DFT results

## Dy2O3 [Ia-3]
r²SCAN+rVV10 results
volume: 14.8 Å³/atom
observed: volume 15.01 Å³/atom (diffraction)

## Mg2Ag5 [C2/c]
r²SCAN results
volume: 17.6 Å³/atom

## NbAu3 [I4/mmm]
r²SCAN+rVV10 results
volume: 17.2 Å³/atom

## Tl2MoF5 [C2/c]
r²SCAN+U results
volume: 18.1 Å³/atom